Q: What does LDA give for a two-dimensional crystal of ordered PbSe$_{0.75}$S$_{0.25}$?
A: The calculated E$_{g}$ is 1.13 eV.

Q: What does HSE06@PBE give for ordered Ge$_{0.5}$Si$_{0.5}$O$_{2}$ (010) in Cmmm, #65 (12.3 Å thin film)?
A: The calculated E$_{g}$ is 4.21 eV.

Task: estimate the PBE result for Cs$_{2}$CdCl$_{2}$F$_{2}$ in I4/mmm, #139.
Answer: calculated E$_{g}$ 3.43 eV

Q: What does PBEsol give for InGaScAlO$_{6}$ in Cm, #8?
A: The calculated E$_{g}$ is 2.51 eV.

Q: What does PBEsol give for ordered ZnS$_{0.5}$Se$_{0.5}$ (11$\bar{2}$0) in R3m, #160 (5.8 Å thin film)?
A: The calculated E$_{g}$ is 2.11 eV.

Q: What does HSE06 give for PtSeS in P2$_{1}$/c, #14?
A: The calculated E$_{g}$ is 1.86 eV.

Task: estimate the SCAN result for a (10$\bar{1}$0)-oriented film of CdSe (slab thickness of about 8 Å).
Answer: calculated E$_{g}$ 1.63 eV

Q: What does HSE06 give for NaCl-type SnSe (remark: doubtful: the k-points may have missed a band edge, or a crossing of bands)?
A: The calculated E$_{g}$ is 0.30 eV.
Experiment gives SnSe (orthorhombic GeS type, Pnma) a band gap of 0.9 eV.

Task: estimate the HSEsol result for a two-dimensional crystal of ordered Mo$_{0.25}$W$_{0.75}$S$_{2}$.
Answer: calculated E$_{g}$ 2.24 eV

Q: What does HSEsol give for a two-dimensional crystal of HfSnS$_{2}$Se$_{2}$ in P2/m, #10 (1L nanosheet) (remark: doubtful: the run may have ended in a false, metastable or unconverged electronic or spin state)?
A: The calculated E$_{g}$ is 0.00 eV.

Task: estimate the GW (G0W0 from PBE) result for ordered Si$_{0.5}$Ge$_{0.5}$C in P$\bar{4}$m2, #115.
Answer: calculated E$_{g}$ 2.21 eV

Task: estimate the r²SCAN result for Mg$_{5}$Cd$_{2}$Se$_{7}$ in Immm, #71.
Answer: calculated E$_{g}$ 0.91 eV

Q: What does HSE06+D3(BJ) give for Cs$_{2}$SnI$_{6}$ (111) in Fm$\bar{3}$m, #225 (20.0 Å thin film)?
A: The calculated E$_{g}$ is 0.93 eV.

Task: estimate the HSE06 result for a (111)-oriented film of LaBi$_{3}$ (approximately 9 Å thick, with Pb on the outermost Bi sites) (remark: doubtful: the step to a band edge, which was taken from another method's bands, may not hold here).
Answer: calculated E$_{g}$ 0.00 eV

Task: estimate the HSE06@PBE result for 2H-SiC (11$\bar{2}$0) (9.2 Å slab, dangling bonds saturated with H).
Answer: calculated E$_{g}$ 3.82 eV
In experiments on bulk SiC (2H, P63mc), the band gap is 3.33 eV (indirect, exciton gap).

Task: estimate the rev-vdW-DF2 result for ordered CdS$_{0.5}$Se$_{0.5}$ (11$\bar{2}$0) in R3m, #160 (6.3 Å thin film).
Answer: calculated E$_{g}$ 1.58 eV

Task: estimate the HSE06 result for ordered Mg$_{0.25}$Cd$_{0.75}$O (010) in Amm2, #38 (8.6 Å thin film).
Answer: calculated E$_{g}$ 1.93 eV

Q: What does LDA give for the (11-20) surface of ferroelectric LiNbO3 in R3c (10.1 Å film)?
A: The calculated E$_{g}$ is 3.11 eV.
When bulk LiNbO3 (trigonal, R3c) is measured, the band gap is 4.2 eV (single crystal).

Task: estimate the HSEsol result for the (11-20) surface of Al3PAs2 in P3m1 (8.0 Å film).
Answer: calculated E$_{g}$ 1.87 eV

Q: What does PBE0@PBE give for ordered Sn$_{0.25}$Ge$_{0.5}$Si$_{0.25}$O$_{2}$ in Pm, #6?
A: The calculated E$_{g}$ is 4.48 eV.

Q: What does HSE06@PBE give for a two-dimensional crystal of In$_{2}$GaSe$_{2}$S in Cm, #8 (thickness of 2 layers)?
A: The calculated E$_{g}$ is 1.74 eV.

Q: What does r2SCAN+D3(BJ)-ATM give for HfSnS$_{4}$ in P2/m, #10?
A: The calculated E$_{g}$ is 0.37 eV.

Q: What does LDA give for Heusler MnCo$_{2}$Sb (110) (4.2 Å thin film)?
A: The calculated E$_{g}$ is 0.00 eV.

Q: What does PBE+D3(BJ) give for BaHgO$_{2}$ (11$\bar{2}$0) in R$\bar{3}$m, #166 (8.4 Å thin film)?
A: The calculated E$_{g}$ is 2.17 eV.